K11In6Bi9 (P-1): theory against experiment

Volume: calculated: r2SCAN+rVV10 36.1 Å³/atom | lab: 36.54 Å³/atom (diffraction)